Simulation summary

We ran r²SCAN+rVV10 on Tl₉BiTe₆ in I4/m, tetragonal and found that its density is 9.00 g/cm³, its energy above competing phases is -18 meV/atom and its cohesive energy is 2.78 eV/atom.
In the lab, Mg3N2 (Ia-3) shows a band gap of 2.8 eV. We ran DFT (r2SCAN) on magnesium nitride in Pbcn, orthorhombic and found that its computed least direct gap is 2.08 eV.
Experiment gives CaLu2O4 (Pnma) a volume of 13.29 Å³/atom (diffraction). When CaLu₂O₄ in P2/m, monoclinic is calculated with hybrid DFT (HSE06), the volume is 15.1 Å³/atom.
We ran DFT (r2SCAN) on the (110) surface plane of Ta₆PtAl in Pm3̄, cubic and found that its surface energy is 2.73 J/m2.
We ran DFT (r2SCAN) on CaInO in P4/mmm, tetragonal and found that its density is 5.03 g/cm³, its energy above competing phases is 128 meV/atom, its cohesive energy is 4.46 eV/atom and its states at Fermi level is 0.20 per eV per atom.
When NiHf₆N₄ in Cmcm, orthorhombic is calculated with DFT (r2SCAN), the net moment is 0.00 μB/atom.
When PdPt₂Ga₆ in P3̄m1, trigonal is calculated with r²SCAN, from the optical spectrum, the plasma energy of the free electrons is 7.84 eV.
Experiment gives MoO2Cl2 (phase not stated) a density of 3.31 g/cm³ (290 K). When molybdenum dichloride dioxide in Cmc2₁, orthorhombic is calculated with DFT (r2SCAN), the density is 3.03 g/cm³, the energy above competing phases is -45 meV/atom and the cohesive energy is 4.41 eV/atom.
When InAl₂Sb₃ in P4̄m2, tetragonal is calculated with r²SCAN+rVV10, the shear modulus is 28 GPa and the Young's modulus is 72 GPa.
When In₂GeTe in I4̄2d, tetragonal is calculated with hybrid DFT (HSE06), the computed band gap is 0.50 eV.
When TiVGeSi₃ in P3₁12, trigonal is calculated with DFT (r2SCAN), the shear modulus is 138 GPa and the Young's modulus is 322 GPa.
We ran DFT (r2SCAN) on NaGeSi₂As₃ in P6₃, hexagonal (remark: without LO-TO splitting) and found that its top optical phonon is 425 cm-1.